Computed values

Zn2TeSe (P-4m2), +1% biaxial strain in the (100) plane, other dimensions held by DFT-PBE (remark: doubtful) → average electronic part of the relative permittivity 8.488
HgTe4Zn3 (Amm2), -3% [010] uniaxial strain, lateral dimensions fixed by DFT-PBEsol → directionally averaged hole effective mass (harmonic mean) 0.140 m0, strain energy 7.270 meV atom⁻¹, uniaxial tensile stress (negative in compression) -2.586 GPa
NaNiO4Sn (Pmc2_1) by DFT (r2SCAN) → largest local magnetic moment (spin contribution) 0.960 μ_B
Si3TiV4 (I4/mcm) by rev-vdW-DF2 → V/N 13.3 Å³ per atom
HfNiSi2 (Pmn2_1), biaxially strained by +1.5% in the (001) plane by DFT-PBEsol → a-axis lattice constant 3.888 Å, cell parameter along the b axis 5.700 Å, c-axis length 5.069 Å, crystallographic density D_x 8.673 g cm⁻³, average nearest-neighbor distance ⟨d_NN⟩ 2.457 Å, d_min(Ni–first shell) 2.383 Å
AsCa4KO3 (P-6m2), biaxially strained by -2% in the (10-10) plane by DFT-PBE → V/N 23.9 Å³ per atom
AlGaInP3 (Imm2), biaxially strained by +3% in the (001) plane by DFT (r2SCAN) → calculated smallest direct gap 1.614 eV
AgZr2 (Cmmm) by PET-OMAD-S (machine-learned potential) → formation energy per atom -0.01 eV per atom
PtTe, sheet by rev-vdW-DF2 → work function 4.70 eV
KBa4Bi3O (I4/mcm), on the lattice of KBa4Sb3O by SevenNet-0 (machine-learned potential) → Hill-averaged shear modulus G_H 9.27 GPa, Young's modulus E in the Hill approximation 24.58 GPa, single-crystal elastic constant C11 35.44 GPa, single-crystal elastic constant C12 13.11 GPa, single-crystal elastic constant C13 19.57 GPa, single-crystal elastic constant C33 37.50 GPa
O4Zn3 (Fd-3m) by DFT-PBEsol → crystallographic density D_x 5.817 g cm⁻³, average nearest-neighbor distance ⟨d_NN⟩ 1.968 Å, a-axis lattice constant 8.407 Å, average distance from the Zn site to its first coordination shell 2.011 Å
w-BN (P6_3mc) by DFT (r2SCAN) → V/N 5.9 Å³ per atom; vs experiment: BN (F-43m): volume 5.91 Å³/atom (diffraction)
wurtzite AlAs (P6_3mc) by GW (G0W0@LDA) → calculated smallest direct gap 2.234 eV; vs experiment: AlAs (zincblende, F-43m): smallest direct gap 2.95 eV (300 K)
Ca2GeO4 (P2_1/c) by DFT (r2SCAN) → formation energy per atom -2.76 eV per atom
orthorhombic tridymite (O2Si) (C222_1), +1.5% [010] uniaxial strain by DFT-PBEsol → m_e* 0.56 m0; vs experiment: O2Si (amorphous): electron mass 0.5 m_e (film, tunnelling effective mass, thermally grown thin oxide, Fowler-Nordheim tunnelling)
AlSb (Cmcm) by DFT-PBE → V/N 23.7 Å³ per atom; vs experiment: AlSb (F-43m): volume 28.86 Å³/atom (diffraction)
NSc3Se3 (P-62m) by CHGNet 0.3.0 (machine-learned potential) → V/N 20.2 Å³ per atom
Cu2Hg (P-3m1) by DFT-PBE → formation energy per atom 0.26 eV per atom
Co4GeMg (P-6m2), at 10 GPa by MACE-MPA-0 (machine-learned potential) → V/N 11.5 Å³ per atom
Ge3N8Si3 (Cc), biaxially strained by +1.5% in the (001) plane by DFT-PBE → strain energy 6.396 meV atom⁻¹, mean in-plane stress σ_∥ (positive = tensile) 5.762 GPa
BrMn2P (R3m) by DFT (r2SCAN) → magnetization M 0.14 Bohr magnetons per atom
BaHf2O6Pb (P4/mmm), biaxially strained by +2.25% in the (110) plane by MACE-MPA-0 (machine-learned potential) → strain energy 13.57 meV atom⁻¹, mean in-plane stress σ_∥ (positive = tensile) 6.366 GPa
MoSi4W (P2), +3% [100] uniaxial strain by DFT-PBEsol → a-axis lattice constant 4.712 Å, cell parameter along the b axis 6.534 Å, c-axis length 7.913 Å, crystallographic density D_x 8.019 g cm⁻³, average nearest-neighbor distance ⟨d_NN⟩ 2.547 Å, d_min(Si–first shell) 2.538 Å
cubic O3W by DFT-PBEsol → crystallographic density D_x 6.970 g cm⁻³, average nearest-neighbor distance ⟨d_NN⟩ 1.904 Å, a-axis lattice constant 3.808 Å, minimum W–neighbor distance d_min 1.904 Å; vs experiment: a = 3.772 Å (powder); O3W (monoclinic, P21/c): density 7.2 g/cm³
rock-salt CTa (Fm-3m) by PET-MAD-S 1.6 (machine-learned potential) → Hill-averaged shear modulus G_H 140.9 GPa, Young's modulus E in the Hill approximation 357.1 GPa, single-crystal elastic constant C11 619.8 GPa, single-crystal elastic constant C12 73.62 GPa, single-crystal elastic constant C44 87.43 GPa; vs experiment: shear modulus 220 GPa (B1, 300 K), Young's modulus 560 GPa, C11 595 GPa (B1, single crystal, ultrasonics), C12 150 GPa (B1, single crystal, neutron data), C44 190 GPa (B1, single crystal, neutron data)
B2 RuZr (Pm-3m), biaxially strained by +1.2% in the (001) plane by DFT (LDA) (remark: without LO-TO splitting) → top zone-centre optical mode 187 cm-1
pyrargyrite (Ag3SbS3) (R3c), at 1.5 GPa by PW91 → m_e* 0.42 m0
HfSSe (C2/m), at 4.5 GPa by rev-vdW-DF2 → lowest ω_opt(Γ) (< 0 if imaginary) 59.40 cm-1
InPbSi (P6_3/mmc), at 1 GPa by DFT (r2SCAN) → V/N 24.2 Å³ per atom
tetragonal perovskite O3PbTi, biaxially strained by +2.4% in the (100) plane by DFT-PBE (remark: without LO-TO splitting) → top zone-centre optical mode 764 cm-1; vs experiment: unstrained O3PbTi (tetragonal perovskite, P4mm): highest zone-centre phonon 626.8 cm⁻¹ (ceramic, 300 K, unpolarised Raman)
V2H (C2/m), +2% biaxial strain in the (001) plane by DFT-PBE → V/N 9.9 Å³ per atom
corundum-type In2O3 (R-3c), +2% biaxial strain in the (11-20) plane by HSE06@PBE → calculated smallest direct gap 2.459 eV; vs experiment: unstrained In2O3 (cubic bixbyite, Ia-3): optical gap 3.75 eV